- ordered W0.5Mo0.5Al5 [P312, No. 149], uniaxial [11-20] strain of -1.5%: EAM (force field) elastic strain energy 0.880 meV/atom, uniaxial stress (+ tensile, − compressive) -1.156 GPa
- Sn2Li7 [Cmmm, No. 65], uniaxial [010] strain of +0.5%: r²SCAN volume per atom 18 Å^3/atom [expt.: unstrained Sn2Li7 (Cmmm): volume 17.84 Å³/atom (diffraction)]
- ScInTiSiO7 [P1]: HSE calculated lowest direct bandgap 5.209 eV
- SnPbSeTe [Pmn21], at 3 GPa: TASK electron effective mass 0.20 m₀
- TbV2B2 [Fddd]: GGA-PBE lattice parameter a 6.682 Å, b-axis length 9.313 Å, c-axis lattice parameter 9.353 Å
- Te-I, (0001) plane strained biaxially by +2%: DFT-LDA elastic strain energy 3.541 meV/atom, average in-plane stress (tensile positive) 0.880 GPa
- KLaRu2O6 [P4/mmm], +6.75% shear strain between [100] and [001]: SCAN (remark: doubtful) largest local spin magnetic moment μ_spin 0.001 μB
- H4MnO2Cl2 [C2/m]: GGA-PBE volume per atom 14 Å^3/atom [expt.: volume 13.22 Å³/atom (diffraction)]
- TaN [P63/mmc]: optB86b-vdW volume per atom 11 Å^3/atom [expt.: volume 9.89 Å³/atom (diffraction)]
- Na2S [P63/mmc, No. 194], pressurized to 2 GPa: GGA-PBE volume per atom 19 Å^3/atom [expt.: Na2S (Fm-3m) at ambient pressure: volume 23.39 Å³/atom (diffraction)]
- SnSe2 [I-42d, No. 122]: PBE0@PBE calculated lowest direct bandgap 2.754 eV [expt.: SnSe2 (CdI2 type, P-3m1): smallest direct gap 1.62 eV (single crystal, 300 K, forbidden direct transitions, optical absorption edge)]
- TiYGe [P4/nmm, No. 129]: DFT-LDA density of states within about 0.2 eV of the Fermi energy 1.092 states/eV per atom
- MoVS2Se2 [P-6m2, No. 187]: PBE+D3(BJ) lattice parameter a 3.207 Å, c-axis lattice parameter 12.26 Å, calculated density 5.613 g/cm^3, nearest-neighbor distance averaged over all atoms 2.436 Å, shortest center-to-vertex distance in the Se coordination polyhedron 2.461 Å, longest Se bond length in the first coordination shell 2.461 Å
- ordered ScGa0.5Al0.5O3 [P-6m2, No. 187], pressurized to 12 GPa: DFT-LDA hole conductivity effective mass (directional harmonic mean) 1.066 m₀
- HfSe2, isolated sheet: LDA (VWN) calculated bandgap energy 0.4 eV
- CuAu-ordered InGaP2 [P-4m2]: PBE+D3(BJ) wavenumber of the lowest-lying optical phonon at the Brillouin zone centre (negative if imaginary) 76.81 1/cm
- marcasite-type OsP2: WC calculated lowest direct bandgap 1.117 eV
- ordered Al0.5Ga0.5As [F-43m, No. 216]: PBE0@PBE calculated bandgap energy 2.0 eV
- BiAuSr [P63/mmc, No. 194], (10-10) plane strained biaxially by +1%: GGA-PBE (remark: without LO-TO splitting) highest Γ-point phonon frequency 117 1/cm
- VTlCsO3 [Cmcm, No. 63]: PBE+U magnetic moment 0.2 μ_B/atom
- delta-VN: SCAN volume per atom 9 Å^3/atom [expt.: volume 8.77 Å³/atom (diffraction)]
- SnTiBa2O6 [P4/mmm, No. 123], (110) plane strained biaxially by -3%: PET-OMat-S (machine-learned potential) elastic strain energy 26.51 meV/atom, average in-plane stress (tensile positive) -10.75 GPa
- RuNi2Co3 [P-3m1, No. 164]: GGA-PBE calculated density 9.486 g/cm^3, nearest-neighbor distance averaged over all atoms 2.499 Å, lattice parameter a 2.546 Å, c-axis lattice parameter 12.32 Å, average of the 12 shortest interatomic distances from the Ru site 2.570 Å
- Mg3Ca2Si [R-3m, No. 166]: PET-OMAD-S (machine-learned potential) (remark: without LO-TO splitting) highest Γ-point phonon frequency 324 1/cm